Computed values

crystal & symmetry & case & functional & result & observed \\
\hline
intermetallic TiTaW2 & F-43m, no. 216 & (110) slab, 11.2 Å thick film & HSE12s+SOC & vacuum work function 4.8 eV & - \\
CsCN4O2 & P-1, no. 2 & - & r²SCAN & volume per atom 15 Å^3/atom & volume 15.01 Å³/atom (153 K, diffraction) \\